First-principles data

Task: estimate the HSE06 result for the tin germanide SnGe3 [P-3m1] (+1.6% isotropic strain within the (0001) plane) (remark: doubtful: the step to a band edge, which was taken from another method's bands, may not hold here).
Answer: calculated electronic band gap 0.00 eV

Q: What does PET-OMAD-S (machine-learned potential) give for the magnesium zinc selenide MgZnSe2 [P4/mmm] (remark: without LO-TO splitting)?
A: The ω_max(Γ) is 234 cm⁻¹.

Experimentally, unstrained PbTiO3 (P4mm) has a volume of 12.66 Å³/atom (90 K, diffraction).
Q: What does PBEsol give for tetragonal PbTiO3 [P4mm] (+0.8% [110] uniaxial strain)?
A: The atomic volume is 12.5 Å^3/atom.

Task: estimate the MACE-MPA-0 (machine-learned potential) result for Pb2Sn4SSe5 [Cm].
Answer: bulk elastic modulus 44 GPa

Q: What does PBEsol give for the Fe-Co-Ni compound Fe3CoNi8 [Pmmm]?
A: The enthalpy of formation is -0.07 eV/atom.

Task: estimate the PBEsol result for the lead calcium titanium oxide PbCaTi2O6 [R3m] (-3% isotropic strain within the (0001) plane).
Answer: calculated electronic band gap 2.21 eV

Q: What does r2SCAN+D3(BJ) give for MgCdZn2O4 [Amm2] (-0.75% uniaxial strain along [010])?
A: The harmonic average of the effective mass of holes over crystal directions is 0.682 m_0, the energy relative to the unstrained structure is 0.250 meV per atom and the tension-positive uniaxial stress is -0.721 GPa.

When W (Im-3m) is measured, the C44 is 160.6 GPa (single crystal, 300 K), the Poisson's ratio is 0.284 (bcc, 293 K), the longitudinal speed of sound is 5.18 km/s (ultrasonic), the transverse speed of sound is 2870 m/s (bcc) and the Debye temperature is 383 K (calorimetric, limit T to 0 K).
Task: estimate the WC result for W [Im-3m].
Answer: elastic tensor component C44 149.6 GPa, polycrystalline Poisson's ratio ν (Hill average) 0.292, polycrystalline longitudinal sound velocity 5.228 km/s, shear sound speed (polycrystalline) 2.836 km/s and Debye temperature (elastic) 375.6 K

Task: estimate the PET-MAD-S 1.6 (machine-learned potential) result for the gallium aluminum phosphide GaAlP2 [Cm].
Answer: atomic volume 20.4 Å^3/atom

Q: What does r2SCAN+rVV10 give for NbPtSe2Te2 [P2/m] (remark: doubtful: it includes the strain energy of another functional's geometry)?
A: The enthalpy of formation is -0.42 eV/atom.

Task: estimate the PBEsol+U result for the barium ruthenium niobium oxide Ba2RuNbO6 [P4/mmm] (under 7.5 GPa).
Answer: net magnetization 0.11 Bohr magnetons per atom

Q: What does revPBE give for CsLiSO [P3m1] (remark: doubtful: it includes the strain energy of another functional's geometry)?
A: The enthalpy of formation is -0.84 eV/atom.

Q: What does r2SCAN give for Sn3SeTe2 [C2/m] (uniaxial [010] strain of +1.6%, laterally clamped)?
A: The average nearest-neighbour interatomic distance is 3.081 angstrom, the shortest Sn–neighbor distance in the first coordination shell is 3.030 angstrom and the longest Sn bond length in the first coordination shell is 3.238 angstrom.

Task: estimate the r2SCAN result for Zn2SSe [P3m1] (-0.5% biaxial strain in the (0001) plane).
Answer: lowest q = 0 optical phonon frequency ν_opt (minus sign if imaginary) 62.50 cm⁻¹

Task: estimate the LDA result for HgClI [P-4m2] (remark: doubtful: it relaxed to a cell whose proportions differ from the given one's by over 8%).
Answer: enthalpy of formation -0.71 eV/atom

Q: What does PET-OMat-S (machine-learned potential) give for the hafnium titanium germanide Hf3Ti2Ge3 [P6_3/mcm]?
A: The bulk elastic modulus is 131 GPa.